DFT results

Compound; Space group; Functional; Atomic volume [Å^3/atom]; experiment
PdPt₁₅Zn₄; P4/mmm; r2SCAN meta-GGA; 14.8; -
C₁₂H₁₀Br₂O₆; P2₁/c; r²SCAN+rVV10; 11.3; volume = 11.84 Å³/atom (150 K, diffraction)
Y4N2Te2S; C2/m; r2SCAN meta-GGA; 23.3; -
WRh9Ga2; P4/mmm; r2SCAN meta-GGA; 13.9; -
KBaNbSe₄; P2₁/m; r²SCAN+rVV10; 32.5; -
RbPuSnI₆; P312; r²SCAN+rVV10; 47.4; -
Ce₄PuN₅; I4/mmm; r2SCAN meta-GGA; 16.1; -
Sr₂PdCuSb₂; P-6m2; r²SCAN+rVV10; 26.4; -
EuVSi₂O₇; C2; r²SCAN+U; 11.7; -
Sr₆PdBi₂; P-62m; r²SCAN+rVV10; 36.7; -
CaPbIn2O6; R3; r2SCAN meta-GGA; 13.5; -
Nd₇AsBr₁₂; R-3; r²SCAN+rVV10; 32.5; -
Y₂MnNi₃As₄; P-4m2; r2SCAN meta-GGA; 16.5; -
Sc3MnCo8; R3m; r2SCAN meta-GGA; 13.3; -
Y₂Ir₅InGa₂; P4/mbm; r2SCAN meta-GGA; 17.2; -
LiYZnP₂; P3m1; r2SCAN meta-GGA; 18.5; -